Calculated properties

r2SCAN run on calcium chromate(VI) (I4_1/amd, No. 141), (100) face, no spin finished: specific surface energy = 0.37 J m-2
r2SCAN run on Zr2Co3Si5 (Ibam, No. 72) finished: modulus of rigidity = 97 GPa, modulus of elasticity = 249 GPa
r2SCAN run on NiAuIn (P63/mmc), (10-12) surface (remark: on (10−12), O next to In and Ni, H to Ni) finished: energy of dissociatively adsorbed H2O with adjacent fragments, using the r²SCAN functional = -0.27 eV
r2SCAN run on YAgTeS (P2_1, No. 4) finished: average volume per atom = 25.7 A^3/atom
r2SCAN run on Th4C2O (C2/m, No. 12) finished: average volume per atom = 20.7 A^3/atom
r2SCAN run on Ba3AuIn (Fmmm, No. 69) finished: modulus of rigidity = 11 GPa, modulus of elasticity = 29 GPa
r2SCAN run on Sr8Fe8O23 (I4/mmm, No. 139) finished: Wulff shape elongation = 1, Wulff shape flatness = 1.05, area fraction of the dominant facet family in the Wulff shape = 32 %, mean surface energy of the equilibrium morphology = 1.17 J m-2, formation energy at a particle size of 5 nm = -2.204 eV/atom
r2SCAN run on La2Cu2Sn (Cmmm) finished: bulk modulus B0 = 64 GPa
r2SCAN run on AgCuZrTe3 (C2/m, No. 12) finished: average volume per atom = 26.9 A^3/atom
band alignment (HSE06, as a correction to r2SCAN+rVV10) run on SbAsSe3 (Pnma, No. 62), (001) face finished: energy difference EC − E(H⁺/H₂) at pH 7 (HSE06, vacuum scale) = -0.35 eV, band-edge overpotential for oxygen evolution χ(O₂) at pH 7 (HSE06) = -0.02 eV, HSE06 limiting driving force for water splitting at pH 7 on the most stable surface = -0.35 eV
the study of a defect (r2SCAN+rVV10, against HSE06's band edges) run on ZnTe (P6422), Bi on Te's site finished: formation energy of the defect with the Fermi level at mid-gap, under growth conditions that favour it = 0.70 eV
r2SCAN+rVV10 run on C2N2 (Pbca) finished: bulk modulus B0 = 8 GPa [observed: C2N2 (Pnnm): bulk modulus 365 GPa (single crystal, single-crystal XRD on decompression)]
r2SCAN+U run on CaMn2F6 (I4/mmm) finished: largest site-resolved magnetic moment = 4.42 μ_B, net magnetization = 0.00 T, energy of the lowest non-ferromagnetic order relative to the ferromagnetic state = -5 meV per magnetic atom
r2SCAN run on Rh8Zn5B4 (Cmmm, No. 65), (310) face finished: specific surface energy = 1.89 J m-2
the study of a defect (r2SCAN+rVV10, along one configuration coordinate) run on Sr2Al2O5 (Ima2, No. 46), substitutional N on the O site (N_O) finished: Huang-Rhys factor of the defect = 20.4, acceptor-related photoluminescence bandwidth (room temperature) = 0.73 eV
vdW-DF-cx run on Pt3Se4 (R-3m, No. 166) finished: average volume per atom = 19.6 A^3/atom
r2SCAN run on AuHg (P6_3/mmc, No. 194) finished: net magnetic moment μ = 0.00 μB per atom
r2SCAN run on Sc5ZrCu4 (P4/mmm, No. 123) finished: average volume per atom = 18.3 A^3/atom
r2SCAN run on spinel mercury thiochromite finished: mass density = 5.27 g/cm3, energy relative to the most stable decomposition products = -39 meV per atom, cohesive energy per atom = 3.60 eV/atom [observed: density 5.32 g/cm³ (spinel)]
HSEsol run on aluminum orthotantalate (C2/m, No. 12) finished: calculated band gap Eg = 5.78 eV
r2SCAN run on K3BP2 (C2/c) finished: E_f = -0.55 eV/atom
the study of a defect (r2SCAN, against HSE06's band edges) run on InAlN2 (Pmc2_1, No. 26), Cu at an interstitial site (Cu_i) finished: formation energy of the defect with the Fermi level at mid-gap, under growth conditions that favour it = 2.98 eV, copper interstitial defect formation energy relative to the pure element, with the Fermi level at midgap = 2.75 eV
r2SCAN run on Cs4OsO4 (C2/m) finished: modulus of rigidity = 12 GPa, modulus of elasticity = 32 GPa
an optimally tuned hybrid (PBE-based, with a spin-orbit correction) run on CuBe2AlTe4 (I-42m) finished: calculated lowest direct band gap minus fundamental band gap from the optimally tuned hybrid = 0.12 eV
r2SCAN run on VMoAs2 (Pmc21) finished: calculated band gap Eg = 0.00 eV
r2SCAN run on PdAg3 (I4/mmm) finished: net magnetic moment μ = 0.00 μB per atom
r2SCAN run on SmAgAs2 (Pnma, No. 62), (410) face (remark: perhaps lowered by a distortion) finished: specific surface energy = 0.86 J m-2
PBEsol run on Hf2TiSi2 (P4/mbm, No. 127), (211) face finished: specific surface energy = 2.21 J m-2
r2SCAN run on Nb7S8 (P3m1, No. 156), (10-11) face finished: specific surface energy = 0.87 J m-2
r2SCAN run on Ti2NbC2 (R-3m, No. 166) finished: mass density = 5.67 g/cm3, energy relative to the most stable decomposition products = 62 meV per atom, cohesive energy per atom = 6.98 eV/atom, density of states at the Fermi level = 0.48 per eV per atom
HSE06 run on CuHg2AlSe4 (I-4, No. 82) finished: calculated min. direct gap = 0.84 eV
r2SCAN run on Mn4Co3 (R-3, No. 148) finished: bulk modulus B0 = 170 GPa